First-principles data

CaGeO₃ perovskite (space group Pnma)
functional: HSE
ΔH_f: -2.30 eV per atom
measured: CaGeO3 (P-1): formation enthalpy = -1280 kJ/mol (298 K, thermochemical tables)

ordered Ga₀.₄Al₀.₆P₀.₅Sb₀.₅ (space group Cm)
functional: HSE
ΔH_f: -0.36 eV per atom

Sc₃NO₃ (space group P2₁/m)
functional: MACE-MPA-0 (machine-learned potential)
ΔH_f: -3.12 eV per atom

Cd₂Sn₃S₅ (space group C2/m)
functional: GGA-PBEsol
ΔH_f: -0.47 eV per atom

Ir₂RuTiO₈ (space group Imm2)
functional: GGA-PBEsol
ΔH_f: -1.46 eV per atom

SnGe7C2 (space group I-4m2)
functional: HSE
remark: doubtful: it includes the strain energy of another functional's geometry
ΔH_f: 0.59 eV per atom

SnSe (space group I4/mmm)
functional: PET-OMat-S (machine-learned potential)
ΔH_f: -0.42 eV per atom
measured: SnSe (Pnma): formation enthalpy = -88.6 kJ/mol

Sc₄NS (space group C2/m)
functional: r²SCAN
ΔH_f: -1.38 eV per atom

Cu₆Pt (space group R3̄m)
functional: GGA-PBEsol
ΔH_f: -0.03 eV per atom

CuPd₃Ba₃ (space group C2/m)
functional: r²SCAN
ΔH_f: -0.46 eV per atom

Cr₄WSc (space group F4̄3m)
functional: r²SCAN
ΔH_f: 0.24 eV per atom

Hf3Fe2In (space group P4/mmm)
functional: HSE
remark: doubtful: it includes the strain energy of another functional's geometry
ΔH_f: 0.05 eV per atom

AgMg₂Ca₃ (space group P4/mmm)
functional: DFT-LDA
remark: doubtful: it includes the strain energy of another functional's geometry
ΔH_f: -0.15 eV per atom

HfTi5CuTe2 (space group Amm2)
functional: vdW-DF2
remark: doubtful: it includes the strain energy of another functional's geometry
ΔH_f: -0.11 eV per atom

Cu₃CaSi₃GeO₁₂ (space group R3̄)
functional: r²SCAN
ΔH_f: -2.08 eV per atom

Ga7N4P3 (space group R3m)
functional: WC
remark: doubtful: it includes the strain energy of another functional's geometry
ΔH_f: -0.34 eV per atom

PtSrSb₂ (space group Cmcm)
functional: GGA-PBEsol
ΔH_f: -0.76 eV per atom

Sn₂TaSSe₅ (space group Cm), nanosheet, 1 ML
functional: r2SCAN+D3(BJ)-ATM
ΔH_f: -0.54 eV per atom

Rh₃TiSc₂ (space group P4/mmm)
functional: r²SCAN
ΔH_f: -0.98 eV per atom

CrSb3Se8 (space group R-3m)
functional: vdW-DF-C09
remark: doubtful: it includes the strain energy of another functional's geometry
ΔH_f: -0.25 eV per atom

Ga₃In₂BAs₆ (space group Pm)
functional: r²SCAN
ΔH_f: -0.24 eV per atom

Sr₈TeSe₃H₈ (space group C2/m)
functional: GGA-PBEsol
remark: doubtful: it relaxed to a cell whose proportions differ from the given one's by over 8%
ΔH_f: -1.11 eV per atom

LiSn3BiTe5 (space group R3m)
functional: GGA-PBEsol
ΔH_f: -0.38 eV per atom

SnNbTaTe₆ (space group Cm)
functional: rVV10
ΔH_f: -0.25 eV per atom

AlZnTi₂ (space group P4/mmm)
functional: MS1
remark: doubtful: it includes the strain energy of another functional's geometry
ΔH_f: -0.33 eV per atom

ordered HgAl₀.₅Ga₁.₅Se₂ (space group Cm)
functional: DFT-LDA
ΔH_f: -0.42 eV per atom

Ni₃Pt₂B₂ (space group C2/m)
functional: OFR2
remark: doubtful: it includes the strain energy of another functional's geometry
ΔH_f: -0.25 eV per atom

Zn₂Ag₆Au (space group C2/m)
functional: GGA-PBEsol
ΔH_f: -0.07 eV per atom

Y₂NBr₃ (space group C2/m)
functional: r²SCAN
ΔH_f: -2.23 eV per atom

Al₂NbHf₃ (space group P3̄m1)
functional: SCAN+rVV10
remark: doubtful: it includes the strain energy of another functional's geometry
ΔH_f: -0.30 eV per atom

Ta₂BSe₂ (space group R3̄m)
functional: r2SCAN+D3(BJ)
ΔH_f: -0.91 eV per atom

GaAl3P3Sb (space group R3m)
functional: GGA-PBEsol
ΔH_f: -0.37 eV per atom